Crystal, Symmetry, Case, Functional, Remark, Result, experiment
CsRbSn2O3, R-3m, biaxially strained by -2.4% in the (10-10) plane, PBEsol, -, calculated band-gap energy 0.84 eV, -
KCd2InTe2Se2, Fmm2, -, r2SCANh, -, calculated band-gap energy 1.64 eV, -
Cd5SSeTe3, R3m, +1.6% uniaxial strain along [0001], HSE06, -, lowest optical phonon frequency at Γ (imaginary shown as negative) 22.83 cm⁻¹, -
CdZn2Se3, Imm2, P = 4 GPa, LDA, -, volume 22.2 Å3/atom, -
KAlSiO4, I-4, -, PBEsol, -, formation energy from the elements -2.84 eV per atom, "KAlSiO4 (kalsilite, P63): formation enthalpy -2111.8 kJ/mol (298 K)"
SrCuTeF, P4/nmm, under uniaxial strain of +2.4% in the [100] direction, r2SCAN, -, c-axis length 9.058 Å; density ρ 5.924 g/cc; mean nearest-neighbour distance 2.577 Å; shortest Cu nearest-neighbour distance 2.654 Å; distance from copper to the furthest atom in its first coordination sphere 3.036 Å; ⟨ε⊥⟩ -0.748 %, "unstrained SrCuTeF (P4/nmm): a = 4.247, c = 9.2 Å (diffraction cell quoted from ICSD entry 183708)"
YAlI4, C2/m, on the lattice of YGaI4, HSE06, -, calculated minimum direct band gap 1.119 eV, -
NaLuO2, P63/mmc, P = 6 GPa, rev-vdW-DF2, -, calculated band-gap energy 3.73 eV, -
PdNO2F6, Cmmm, P = 1.5 GPa, r2SCAN+D3(BJ), without LO-TO splitting, highest optical phonon frequency at Γ 2448 cm⁻¹, -
scheelite ZrGeO4, -, biaxially strained by +1.5% in the (001) plane, CHGNet 0.3.0 (machine-learned potential), -, volume 11.0 Å3/atom, unstrained ZrGeO4 (I41/a): volume 10.41 Å³/atom (diffraction)
ZnO, P3m1, -, HSE06, -, calculated band-gap energy 2.46 eV, "ZnO (phase not stated): band gap 3.37 eV (direct, bulk, approximate)"
NbMoPd, P4/nmm, "(001) biaxial strain, ε∥ = +2%, ε⊥ = 0", CHGNet 0.3.0 (machine-learned potential), -, lowest optical phonon frequency at Γ (imaginary shown as negative) 31.54 cm⁻¹, -
Y3ZrO, Pm-3m, -, LDA, -, electronic density of states near the Fermi level (within about 0.2 eV) 1.044 states/eV per atom, -
ReSeS, P2/m, -, rVV10, -, volume 20.1 Å3/atom, -
BaAg2SnS4, I222, under uniaxial strain of -3.6% in the [010] direction, PBEsol, -, calculated band-gap energy 0.21 eV, "unstrained BaAg2SnS4 (orthorhombic, I222): band gap 1.88 eV (single crystal)"
Al2SbAs, P-4m2, superlattice with a 1 + 1 repeat, PBEsol, -, formation energy from the elements -0.25 eV per atom, -
Ca2Nb2O7, Cmc21, -, r2SCAN+rVV10, -, volume 12.8 Å3/atom, Ca2Nb2O7 (Pna21): volume 12.72 Å³/atom (diffraction)
AlB5P5As, Pm, -, PET-OMat-S (machine-learned potential), without LO-TO splitting, highest optical phonon frequency at Γ 746 cm⁻¹, -
Ta8ZrNb3, C2/m, -, PBEsol, -, volume 17.9 Å3/atom, -
LuCoC2, Amm2, +0.75% [001]/[010] shear strain, HSE12, -, lowest optical phonon frequency at Γ (imaginary shown as negative) 158.8 cm⁻¹, -
NaCl-type GaTe, -, -, HISS, -, electronic density of states near the Fermi level (within about 0.4 eV) 0.369 states/eV per atom, -
Ca3AgAl3Sn2, P-62m, -, WC, -, formation energy from the elements -0.49 eV per atom, -
MgTiF6, Fm-3m, -, PBEsol, -, volume 14.3 Å3/atom, -
WVSiGe, Pmm2, -, LDA, -, calculated band-gap energy 0.00 eV, -
SrCaC4N4S4, C2, -, r2SCAN, -, lowest optical phonon frequency at Γ (imaginary shown as negative) 58.27 cm⁻¹, -
Be3MgTe4, P-43m, -, HSE06, -, lowest optical phonon frequency at Γ (imaginary shown as negative) 82.21 cm⁻¹, -
NbNiCuAl, F-43m, -, MACE-MPA-0 (machine-learned potential), without LO-TO splitting, highest optical phonon frequency at Γ 279 cm⁻¹, -
SrCa4CdS6, C2/m, at the lattice parameters of SrCa4CdSe6, HSE06, -, lowest optical phonon frequency at Γ (imaginary shown as negative) -40.71 cm⁻¹, -
CoAu3, P4/mmm, -, EAM (force field), not the ground state, Voigt–Reuss–Hill shear modulus 37.68 GPa; aggregate Young's modulus Y (VRH) 105.5 GPa; elastic stiffness coefficient c11 236.4 GPa; elastic stiffness coefficient c12 132.8 GPa; elastic stiffness coefficient c13 162.0 GPa; elastic stiffness coefficient c33 190.4 GPa, -
Sc2PBi, P63/mmc, P = 1.5 GPa, LAK, -, electronic density of states near the Fermi level (within about 0.2 eV) 0.450 states/eV per atom, -
YScPt4Zn6, Immm, -, r2SCAN, -, formation energy from the elements -0.76 eV per atom, -
InGaB2P3Sb, Cm, at the lattice parameters of InGaB2As3Sb, r2SCAN, -, mean nearest-neighbour distance 2.196 Å; mean first-shell distance at the P site 2.235 Å, -